Measurements on La2O3 (Ia-3) find a volume of 18.62 Å³/atom (diffraction). With MACE-MPA-0+D3(BJ) (machine-learned potential), we obtain for hexagonal La2O3 (No. 164) a volume of 16.1 Å³/atom.